* dhcp Au: DFT (r2SCAN) DOS within ~0.2 eV of EF 0.269 states/eV per atom, average Fermi velocity 14.18 10⁵ m/s
* calcite-type NaNO₃: DFT (PBEsol) me* 2.47 m_0
* Sr2Pb in Pnma, on the lattice of Sr2Sn: DFT (PBEsol) mean nearest-neighbor separation 3.349 Å, average distance from the Pb site to its 9 nearest neighbors 3.520 Å
* hexagonal close-packed Ti: WC DOS within ~0.2 eV of EF 1.071 states/eV per atom, average Fermi velocity 2.738 10⁵ m/s
* wulfenite (PbMoO4) in I41/a: DFT (PBEsol) elastic constant C33 96.32 GPa, elastic constant C44 25.97 GPa, VRH Poisson's ratio 0.341, isotropic aggregate VP 3.994 km/s, shear sound speed (polycrystalline) 1.962 km/s, Debye temperature from elastic constants 267.9 K; vs measured: C33 = 93.2 GPa (single crystal), C44 = 26.7 GPa (single crystal), Poisson's ratio = 0.35, longitudinal speed of sound = 3.66 km/s, transverse speed of sound = 1.899 km/s (298 K, Hill average from single-crystal elastic constants, ultrasonic pulse), Debye temperature = 190 K (from elastic constants)
* ordered Sr₀.₇₅Ca₀.₂₅S in #221: DFT (PBEsol) isotropic aggregate VP 5.443 km/s, shear sound speed (polycrystalline) 3.215 km/s, Debye temperature from elastic constants 359.4 K
* PbSr in #123: DFT (r2SCAN) V/N 33.8 Å^3/atom; vs measured: PbSr (Cmcm): volume = 35.66 Å³/atom (diffraction)
* NiH in #225: DFT (r2SCAN) DOS within ~0.2 eV of EF 0.379 states/eV per atom, average Fermi velocity 4.460 10⁵ m/s